Simulation summary

compound; symmetry; case; method; result; expt.
Cs4Na2Li2TeSe3; Fmm2; at 3 GPa; hybrid DFT (HSE06); "lattice parameter along the a axis 9.522 angstrom; cell parameter along the b axis 9.569 angstrom; lattice constant c 15.60 angstrom; theoretical density 4.466 g/cm3; average nearest-neighbor distance 3.029 angstrom; shortest Se–X distance (X in the first shell) 2.738 angstrom"; -
Ti6IrPd; I4/mmm; -; DFT (r2SCAN); "lattice parameter along the a axis 4.378 angstrom; lattice constant c 13.35 angstrom; theoretical density 7.604 g/cm3; average nearest-neighbor distance 2.724 angstrom"; -
wurtzite CdTe; -; (11-20) in-plane biaxial strain of +0.75%; DFT (r2SCAN); "lattice parameter along the a axis 4.650 angstrom; lattice constant c 7.654 angstrom; theoretical density 5.604 g/cm3; average nearest-neighbor distance 2.844 angstrom; shortest Cd–X distance (X in the first shell) 2.844 angstrom; longest Cd–neighbour distance in the first coordination sphere 2.855 angstrom"; "unstrained CdTe (P63mc): a = 4.57, c = 7.47 Å; unstrained CdTe (wurtzite, P63mc): density 5.9 g/cm³ (300 K)"
ordered Ga0.25Al0.75As0.5P0.25Sb0.25; Pm; -; DFT (r2SCAN); "lattice parameter along the a axis 7.043 angstrom; cell parameter along the b axis 4.067 angstrom; lattice constant c 7.050 angstrom; theoretical density 3.953 g/cm3; average nearest-neighbor distance 2.450 angstrom; β (conventional cell) 109.5 °"; -